Calculated properties

Formula; Symmetry; System; Theory; Mean atomic volume [Å³/atom]; expt.
hexagonal MoNi5; P-62m; at p = 10 GPa; r2SCAN meta-GGA; 10.8; -
rhombohedral MgIn2CdCl6; R3; -; DFT (PBEsol); 25.2; -
tetragonal Nb3MnFe2; P4/mmm; -; DFT (PBEsol); 13.9; -
tetragonal Ti8Co7Ir; I4/mmm; at p = 8 GPa; DFT (PBEsol); 12.5; -
tetragonal Mo2C; I4/mcm; -; PET-OMAD-S (machine-learned potential); 11.5; -
monoclinic C6H6N2O4S; Cc; at p = 4.5 GPa; HSE06+D3; 8.6; C6H6N2O4S (Cc) at ambient pressure: volume 10.65 Å³/atom (291 K, diffraction)
monoclinic FeBi2F8; C2/m; +1.5% equibiaxial strain in (001); HSE06 hybrid DFT; 15.2; -
orthorhombic HfZrTi2Ge8; Pmm2; -; r2SCAN meta-GGA; 17.0; -